DFT results

Compound, Space group, Case, Functional, Calculated minimum direct energy gap [eV], experiment
seifertite (silicon(IV) oxide), -, at 8 GPa, PBE+D3, 5.488, "SiO2 (P42/mnm) at ambient pressure: optical gap 8.75 eV (single crystal, 290 K, optical absorption threshold)"
ZnHg2Mg3Se6, "P3m1, trigonal", -, HSE06+D3(BJ), 1.317, -
SnPbO2, "Cmc2_1, orthorhombic", at 3 GPa, hybrid DFT (HSE06), 2.199, -
wurtzite aluminium antimonide, -, sheared by +3% between the [1-100] and [0001] axes, GW (G0W0 from PBE), 1.579, unstrained AlSb (F-43m): smallest direct gap 2.21 eV (298 K)